First-principles data

Measurements on As2Se3 (amorphous) find a shear modulus of 7 GPa. Measurements on As2Se3 (amorphous, glass) find a Young's modulus of 18.3 GPa. At the r2SCAN level, As2Se3 (C2/m) shows a shear modulus of elasticity of 14 GPa and an elastic modulus of 34 GPa. At the r²SCAN+U level, sarcopside-type Ni3(PO4)2 (P21/c) shows a formation energy per atom of -2.00 eV/atom. At the r²SCAN+U level, Fe2O3 (Cmc21) shows a max. AM spin splitting of 0.18 eV, a mean altermagnetic band splitting of 0.027 eV and a stabilization energy of the best altermagnetic state over the best non-altermagnetic state of 4.5 meV per magnetic atom. At the r²SCAN+rVV10 level, YbSiBr6 (P1) shows a calculated density of 3.96 g/cc, an energy relative to competing phases of 12 meV/atom, a cohesive energy of the solid of 3.39 eV/atom and a D(E_F) of 0.62 per eV per atom. At the r²SCAN+U level, Sr2Cu3O5 (Immm) shows an energy gain ΔE of the lowest spin order identified, collinear or noncollinear, vs. the candidate's own order of 0.0 meV per magnetic atom, a stabilisation energy of non-collinear magnetic order at fixed crystal structure of 0.0 meV per magnetic atom, an energy gain of noncollinear order over the lowest collinear state of 0.0 meV per magnetic atom, an E(lowest coplanar or collinear) − E(noncoplanar) of 0.0 meV per magnetic atom, a μ₀M (noncollinearity allowed) of 0.00 T and a net magnetic moment per magnetic atom with unconstrained spin directions of 0.00 μB. According to r²SCAN+rVV10, Ba2MoN2 (R-3) has a calculated density of 4.47 g/cc, an energy relative to competing phases of 152 meV/atom, a cohesive energy of the solid of 4.76 eV/atom and a D(E_F) of 0.52 per eV per atom. At the r2SCAN level, Ta2NbN5 (Cmcm) shows a net magnetization of 0.00 μB per atom. According to r2SCAN, Ca2RhSi (P21/c) has a net magnetization of 0.00 μB per atom. According to r2SCAN, BeIn2O4 (I4/mmm) (spin-paired calculation) has a K_0 of 200 GPa. At the r2SCAN level, HfMo2Mn (P1) shows a calculated density of 10.34 g/cc, an energy relative to competing phases of 63 meV/atom, a cohesive energy of the solid of 5.28 eV/atom and a D(E_F) of 0.60 per eV per atom. At the PBEsol+DMFT at 600 K with a fixed double counting, paramagnetic level, HfTi4N (C2/c) shows a DMFT spectral gap in the paramagnetic state of 0.0 eV, a mass renormalisation factor within DMFT of 1.20, a Sommerfeld coefficient γ per formula unit from DMFT of 12.5 mJ/(mol K²), a largest instantaneous local magnetic moment along one axis from DMFT of 1.62 μB and a largest long-lived local moment along one axis in paramagnetic DMFT of 0.14 μB. According to r2SCAN, SrSc2IrO6 (Pc) (remark: the magnetic order is undecided) has a highest magnetic moment on any atom of 0.50 μB, a magnetization of 0.10 T, an absolute DOS spin polarization at E_F of 91 % and a ferromagnetic stabilization energy relative to the lowest competing magnetic order of 0.0 meV per magnetic atom. According to r²SCAN+rVV10, Cs2LiGaI6 (Imm2) has a formation energy per atom of -1.19 eV/atom. At the r²SCAN+rVV10 level, PBrCl4 (P4/nmm) shows a formation energy per atom of -0.72 eV/atom. According to r²SCAN+rVV10, NbTeF2 (P4/mmm) has a net magnetization of 0.00 μB per atom. Measurements on GaF3 (R-3c) find a band gap of 9.8 eV. At the HSE06 level, alpha-GaF3 shows a calculated E_gap of 7.75 eV. According to r²SCAN+rVV10, GeTaWS7 (P2/m) has a calculated density of 5.32 g/cc, an energy relative to competing phases of 45 meV/atom, a cohesive energy of the solid of 4.97 eV/atom and a D(E_F) of 0.03 per eV per atom. At the r2SCAN level, AuGaHfO3 (R-3m) shows a mean atomic volume of 14.1 Å3/atom. At the r²SCAN+rVV10 level, MgHgZn2Te4 (I-42m) shows a K_0 of 46 GPa. At the r²SCAN+U+rVV10 level, BiNi2AlO6 (R3) shows a highest magnetic moment on any atom of 1.68 μB and a ferromagnetic stabilization energy relative to the lowest competing magnetic order of -2 meV per magnetic atom. When NbB (Cmcm) is measured, the volume is 11.39 Å³/atom (diffraction). At the r2SCAN level, CrB-type NbB (Cmcm) (no spin) shows a mean atomic volume of 11.4 Å3/atom. According to r2SCAN, Ru2Cu4Si (C2/m) has a formation energy per atom of -0.13 eV/atom. According to r2SCAN, V4CrRh (P63/mmc) has a calculated density of 7.55 g/cc, an energy relative to competing phases of 318 meV/atom, a cohesive energy of the solid of 4.54 eV/atom and a D(E_F) of 0.91 per eV per atom. At the r2SCAN level, RaSnWO6 (P-1) shows a calculated density of 7.11 g/cc, an energy relative to competing phases of 68 meV/atom and a cohesive energy of the solid of 5.74 eV/atom.